tetragonal ordered Mg0.4Zn0.6S0.8Se0.2 (I-4m2) by r2SCAN -> volume per atom 21.4 Å^3/atom
tetragonal CdCN2 (I-42d), -1.5% (100) biaxial strain by PBEsol -> volume per atom 16.6 Å^3/atom [experimental value: unstrained CdCN2 (R-3m): volume 13.10 Å³/atom (diffraction)]